First-principles data

ZrSeS [F-43m]
functional: hybrid DFT (HSE06)
theoretical bandgap: 0.8 eV
lab value: ZrSeS (P-3m1): band gap = 1.46 eV (single crystal, n-type, approximate)

CsCl-type rubidium bromide
functional: DFT (PBEsol)
B0: 17 GPa
lab value: bulk modulus = 16.3 GPa (extrapolated to zero pressure, where this structure is unstable, at 300 K, by x-ray diffraction under compression, on a polycrystal)

ErCuO2 [R-3m, No. 166]
functional: hybrid DFT (HSE06)
remark: 4f moments left out
total magnetic moment per atom: 0.0 μB/atom

Na4ZnTeO6 [C2/m, No. 12], (131) facet
functional: DFT (r2SCAN)
ionization potential: 5.0 eV

Sc2Mg3Si3 [P63/mcm], (10-13) surface
functional: DFT (r2SCAN)
E_surf: 1.1 J m-2

ScHf7N10 [Pm]
functional: DFT (r2SCAN)
G: 120 GPa
modulus of elasticity: 296 GPa

Rb5AgP2 [P63/mmc, No. 194]
functional: DFT (r2SCAN)
enthalpy of formation: -0.4 eV/atom

K4Bi3SbO12 [P-1, No. 2]
functional: hybrid DFT (HSE06)
theoretical band-gap energy (incl. SOC): 2.83 eV

AlSi3C3N [P3m1, No. 156], beryllium-on-aluminum substitution
functional: the study of a defect (r²SCAN, along one configuration coordinate)
full width at half maximum of the defect emission at 300 K: 0.59 eV
defect Huang-Rhys factor S: 13.0

Zr6Al4N3 [Cmcm, No. 63], neutral aluminum-site vacancy
functional: DFT (LDA)
change in total supercell magnetisation on introducing a vacancy: 0.00 μ_B

As6S5 [P1, No. 1], no spin
functional: r²SCAN+rVV10
cell volume per atom: 26 Å³ per atom

Ta3Ni2Si [Fd-3m, No. 227]
functional: r²SCAN, from the Fermi surface
direction-averaged plasma frequency: 1.55 eV

Ti3Au4C2 [R-3m, No. 166], (0001) facet
functional: DFT (r2SCAN)
workfunction: 5.0 eV

Ca4Rh7As6 [Im-3m, No. 229], (211) facet
functional: DFT (r2SCAN)
workfunction: 3.6 eV

Sc4GaTe3 [P2/c, No. 13]
functional: DFT (r2SCAN)
B0: 64 GPa

MnPdGe [Ima2]
functional: DFT (r2SCAN)
largest atomic magnetic moment: 3.95 μ_B
magnetisation μ0M: 0.95 T
Fermi-level spin polarization magnitude: 13 %
energy by which FM order is favored over the best competing order: 15 meV per magnetic atom
lab value: MnPdGe (P-62m): saturation moment per atom = 1.167 μB (powder, 6 K, saturation magnetization)

LiMg4SbTe3 [R3m, No. 160]
functional: r²SCAN+rVV10
cell volume per atom: 31 Å³ per atom

Ba8Ag2SnTe5 [I4/mmm, No. 139]
functional: r²SCAN+rVV10
total magnetic moment per atom: 0.0 μB/atom

SrZnO2 (strontium zincate) [P3121, No. 152]
functional: DFT (r2SCAN)
enthalpy of formation: -2.3 eV/atom

Zn9O8(OH)F [C2], (001) surface
functional: r²SCAN+rVV10
semi-local DFT ionization potential (IP): 5.67 eV
semilocal electron affinity χ = E_vac − EC: 4.38 eV

Na3CaCuMo3O12 [Ia-3, No. 206]
functional: hybrid DFT (HSE06)
theoretical bandgap: 2.7 eV

TlRhO2(OH)2 [Pc, No. 7]
functional: r²SCAN+rVV10
mass density: 7.27 g cm⁻³
energy relative to the most stable decomposition products: 35 meV per atom
cohesive energy Ec: 4.00 eV/atom

LuFe2P2 [I4/mmm, No. 139], (103) facet, no spin
functional: DFT (r2SCAN)
E_surf: 1.8 J m-2

Sr3As2O [P4/mbm, No. 127]
functional: r²SCAN+rVV10
total magnetic moment per atom: 0.0 μB/atom

Rb2Sc6S9 [P-31m, No. 162]
functional: DFT (r2SCAN)
mass density: 3.05 g cm⁻³
energy relative to the most stable decomposition products: 39 meV per atom
cohesive energy Ec: 5.15 eV/atom
electronic density of states at the Fermi level N(EF): 0.30 per eV per atom

CuIn4SbF20 [P-1, No. 2]
functional: HSE06+D3
enthalpy of formation: -2.4 eV/atom

Cs8(N3)7(OH) [Pmm2, No. 25], (101) facet
functional: DFT (r2SCAN)
E_surf: 0.1 J m-2

Ta7Ga2 [I4/mmm, No. 139], (001) facet
functional: DFT (r2SCAN)
workfunction: 4.6 eV

Co3PdPt2 [P63/mcm, No. 193]
functional: DFT (r2SCAN)
mass density: 13.96 g cm⁻³
energy relative to the most stable decomposition products: 119 meV per atom
cohesive energy Ec: 4.94 eV/atom
electronic density of states at the Fermi level N(EF): 0.93 per eV per atom

CaMgSnTe3 [P3m1]
functional: r²SCAN+rVV10
total magnetic moment per atom: 0.0 μB/atom

CdAl2B3 [P-3m1, No. 164]
functional: DFT (r2SCAN)
G: 44 GPa
modulus of elasticity: 114 GPa

Na3AgSn2S6 [C2/m, No. 12], (110) facet
functional: r²SCAN+rVV10
E_surf: 0.6 J m-2